HSE06 predicts that Zn substituting for Pd (4-fold site) in MgLa2Pd3As4 in C222 (1 in 9) has a density of states within about 0.4 eV of the Fermi level of 0.189 states/eV per atom.

HSE06 predicts that a neutral C interstitial in Si$_7$C in I-42m (simulation box of 32 atoms) has a computed widest gap near the Fermi level of 0.745 eV and a computed gap between filled and empty levels of 0.745 eV.

r2SCAN+rVV10 predicts that CaCoOS in Cmc2$_1$ has a largest spin moment on one atom of 2.254 μB. When CaCoOS (P63mc) is measured, the ordered moment is 2.72 μB (for Co, 8 K, neutron powder diffraction).

PBEsol gives Tl$_3$CoCl$_5$ in I4/mcm (remark: doubtful: it relaxed to a cell whose proportions differ from the given one's by over 8%) a largest spin moment on one atom of 2.339 μB.

PBEsol predicts that Sc replacing Ba in Ba$_2$Nb$_5$O$_9$ in P4/mmm (1 in every 4 substituted) has a density of states within about 0.4 eV of the Fermi level of 0.215 states/eV per atom.

PET-MAD-S 1.6 (machine-learned potential) gives HgZn$_4$S$_2$Te$_3$ in R3m (remark: without LO-TO splitting) a highest zone-center phonon of 318 cm⁻¹.

r2SCAN gives the (010) surface of Sc4NS in C2/m (6.7 Å film) a mean distance to the nearest neighbour of 2.197 Å, a distance between the film's outermost nuclei of 5.776 Å and a shortest distance between two atoms of 1.997 Å.

PET-MAD-S 1.6+D3(BJ) (machine-learned potential) predicts that In$_2$Ga$_3$As$_4$Sb in I-4m2 has an elastic constant C44 of 38.26 GPa, a Poisson's ratio (Hill average) of 0.277, a Vickers hardness (empirical estimate) of 4.635 GPa, a longitudinal speed of sound in a polycrystal of 4.232 km/s, a transverse speed of sound in a polycrystal of 2.351 km/s and an elastic Debye temperature of 264.1 K.

r2SCAN gives Fe replacing Si in Cr$_3$Si in Pm-3n (12.5% Fe-doped) a density of states within about 0.4 eV of the Fermi level of 0.672 states/eV per atom, a spin polarisation near the Fermi level of -2.71 %, a net spin moment of the cell of 3.093 μB and a largest spin moment on one atom of 2.528 μB.

r2SCAN gives a SrFe$_2$NAs(100) slab in Cmcm (5.8 Å thick film) a density of states within about 0.2 eV of the Fermi level of 0.493 states/eV per atom, a spin polarisation near the Fermi level of -20.28 % and a largest spin moment on one atom of 2.763 μB.

HISS predicts that Zr$_2$AuB$_2$ in Cmmm has a density of states within about 0.4 eV of the Fermi level of 0.355 states/eV per atom.

PBEsol predicts that YAgS$_2$ in P2/m has a transverse speed of sound in a polycrystal of 2.176 km/s and an elastic Debye temperature of 258.2 K.

PBEsol predicts that the (100) surface of Nb2TiMoC4 in I-4m2 (11.0 Å film) has a density of states within about 0.2 eV of the Fermi level of 0.419 states/eV per atom.

HSE12+SOC gives a (010)-oriented slab of Pb$_3$Sn$_2$Se$_5$ (~9 Å thick ({100} of the parent cubic lattice), outermost Sn replaced by Ge) an electron affinity of 4.28 eV.

HISS gives Au3Al3SeS5 in Cm (remark: doubtful) a hole mass (harmonic mean over directions) of 0.572 m_e.

PBEsol gives Au substituting for Mo in wolframite-type NiMoO4 in P2/c (1 in 4) (remark: not the ground state) a net spin moment of the cell of 6.959 μB and a largest spin moment on one atom of 1.421 μB.

HSE06 predicts that a neutral Pd vacancy (site 3 of 3) in Ba$_2$LaPd$_4$Sn$_3$ in P-4m2 (simulation box of 30 atoms) has a density of states within about 0.4 eV of the Fermi level of 0.504 states/eV per atom.

BLYP+D3(BJ) gives a CN(010) slab in Pnnm (7.9 Å thick film) (remark: doubtful) a work function of 3.96 eV.

HSE06 predicts that Pt2SSe2Te in P21 has a computed band gap of 1.81 eV.

rVV10 predicts that a neutral S vacancy (site 4 of 4) in Sn5S4Se6 in P3m1 (45-atom cell, from the pure elements) (remark: doubtful: it relaxed to a cell whose proportions differ from the given one's by over 8%) has a formation energy of 1.08 eV.

revPBE0 gives Pb$_2$CdS$_3$ in P-3m1 a computed widest gap near the Fermi level of 1.889 eV and a computed gap between filled and empty levels of 1.889 eV.

r2SCAN predicts that Cl replacing O (site 1 of 6) in KNaNb$_2$O$_6$ in Pm (1 in every 24 substituted) (remark: doubtful) has a substitution energy of 2.31 eV.

PBEsol gives a neutral Al-on-Sb antisite defect (site 5 of 6) in Ga$_6$AlAsSb$_6$ in R3m (simulation box of 42 atoms) a density of states within about 0.4 eV of the Fermi level of 0.177 states/eV per atom.

r2SCAN predicts that the (11-20) surface of Ca4Ag2InGa in R-3m (5.2 Å film) has a surface energy of 0.66 J/m².